Crystal	Space group	Functional	Remark	Mean atomic volume [Å^3/atom]	expt.
orthorhombic Ag2WO4 (disilver tungstate)	No. 34	PET-MAD (a learned potential that was trained on r2SCAN), at its own relaxed structure and not DFT's	in space group Pnnm	13.7	-
NaYbP2S6	P-1	rVV10	-	22.6	-
Fe2P-type Pt2Ge	-	HSEsol	-	14.9	-
MgZn2-type HfMn2	-	r²SCAN	-	15.8	volume 14.79 Å³/atom (diffraction)
triclinic disilver dimolybdate	-	HSE06+D3	-	13.2	volume 13.36 Å³/atom (diffraction)
NbSe3	P21/m	SCAN	-	22.3	volume 21.24 Å³/atom (diffraction)
wurtzite gallium mononitride	-	vdW-DF3-opt2	-	11.6	volume 11.52 Å³/atom (diffraction)
NbAu2	P6/mmm	r2SCAN+D3	-	16.9	volume 16.89 Å³/atom (diffraction)
alpha-calcium tetraborate	-	PET-OMat (a learned potential that was trained on PBE), at its own relaxed structure and not DFT's	-	10.3	-
CsCl-type YCu	-	RPBE	-	21.9	-
fcc elemental lead	-	r2SCANh	-	30.8	volume 30.33 Å³/atom (diffraction)
D8m pentavanadium trisilicide	-	optB88-vdW	-	13.1	volume 13.21 Å³/atom (diffraction)
monoclinic Ca4LaO(BO3)3 (lanthanum calcium oxoborate)	No. 8	B3LYP	-	13.3	volume 13.01 Å³/atom (diffraction)
LuAu2	I4/mmm	B3LYP	-	21.1	-
zircon-type ytterbium(III) phosphate	-	AM05	-	11.8	volume 11.52 Å³/atom (diffraction)
Bi2I4O13	P212121	PBEsol	-	15.4	volume 15.62 Å³/atom (163 K, diffraction)